[HSE06] GaAl2N3 (P3m1), P3m1 order with 17% unlike pairs: calculated direct gap E_g,dir = 4.459 eV; vs measured: GaAl2N3 (alloy, P63mc): band gap 4.87 eV (film, optical transmittance and reflectance)
[r2SCAN] ScGe2SbTe5 (P3m1): calculated band gap = 0.4 eV
[PET-OMat-S (machine-learned potential)] Pd3Au5 (I4/mmm): G_VRH = 27.99 GPa, VRH Young's modulus = 78.98 GPa, elastic constant C11 = 179.2 GPa, elastic constant C12 = 118.2 GPa, elastic constant C13 = 143.4 GPa, elastic constant C33 = 168.8 GPa
[SevenNet-0 (machine-learned potential)] BaSrMgTeO6 (F-43m): cell volume per atom = 13 A^3/atom
[SevenNet-0+D3(BJ) (machine-learned potential)] SrZnAsF (P4/nmm): cell volume per atom = 19 A^3/atom
[PBEsol] Cu4Mn4PAs3 (Amm2), +2% (001) biaxial strain, out-of-plane dimension fixed (remark: not the ground state): average nearest-neighbor distance = 2.400 angstrom
[PET-OMat-S (machine-learned potential)] KCo2Hg9 (P6/mmm), -2% uniaxial deformation along [1-100]: E_strained − E_unstrained = 0.828 meV per atom, uniaxial stress (tension positive) = -0.497 GPa
[SevenNet-l3i5+D3(BJ) (machine-learned potential)] TiSi4C5 (R3m): K_0 = 177 GPa